Simulation summary

DFT-r2SCAN gives Sc₂TaNbO₈ (space group P2) a mean distance from the Sc site to its 8 nearest neighbours of 2.393 Å. DFT (LDA) gives W₂HfSnTe₈ (space group C2/m) (remark: doubtful: it includes the strain energy of another functional's geometry) a formation energy of -0.14 eV per atom. EAM (force field) gives Fe₂CoPd (space group P4/mmm) (biaxially strained by -1.5% in the (001) plane) a volume of 12.4 Å³ per atom. rev-vdW-DF2 predicts that MoReSn₂S₈ (space group Pmm2) (uniaxially strained by -0.5% along [001]) has a density of states within about 0.4 eV of the Fermi level of 0.332 states/eV per atom, an energy relative to the unstrained cell of 0.211 meV/atom and a uniaxial stress, positive in tension of -0.605 GPa. MACE-MPA-0 (machine-learned potential) predicts that Sr2ZrPbO6 (space group Fm-3m) has a formation energy of -2.57 eV per atom. PET-OMat-S (machine-learned potential) gives YLi2B2C (space group I4/mmm) a bulk modulus of 80 GPa. DFT-PBE gives M'-yttrium tantalate (space group P2/c) ((001) biaxial strain, ε∥ = -2.25%, ε⊥ = 0) a computed band gap of 3.98 eV. In the lab, YTaO4 (P2/c) shows an optical gap of 5.1 eV (at an unstated temperature, from absorption and luminescence, on a powder). DFT-r2SCAN gives bct Sn (space group I4/mmm) a volume of 27.2 Å³ per atom. In the lab, it shows a volume of 29.51 Å³/atom (diffraction). PW91 gives Nb₂WMo₂ (space group C2/m) (uniaxially strained by +1.2% along [010]) a density of states within about 0.2 eV of the Fermi level of 0.537 states/eV per atom. DFT (LDA) gives AgCuS (silver copper sulfide) (space group Cmcm) (biaxially strained by -3.6% in the (010) plane) (remark: doubtful: it relaxed to a cell whose proportions differ from the given one's by over 8%; without LO-TO splitting) a highest zone-center phonon of 326 cm⁻¹. PET-OMat-S+D3(BJ) (machine-learned potential) predicts that ε-cobalt monosilicide (biaxially strained by +1.6% in the (111) plane) has an energy relative to the unstrained cell of 7.474 meV/atom and a mean in-plane stress, positive in tension of 6.912 GPa. revTPSS gives SnSSe (space group R3m) a density of states within about 0.2 eV of the Fermi level of 0.312 states/eV per atom and a mean Fermi velocity of 5.604 10⁵ m/s.